First-principles data

At the PET-OMat-S (machine-learned potential) level, chalcopyrite AgGaS2 (space group I-42d) shows a bulk modulus of 60 GPa. Experiment gives it a bulk modulus of 60 GPa (give or take 8, by high-pressure x-ray diffraction).